C6H15NO4 (P-3): calculated and measured properties

Volume: calculated: r²SCAN+rVV10 7.18 Å³/atom | experiment: 7.64 Å³/atom (300 K, diffraction)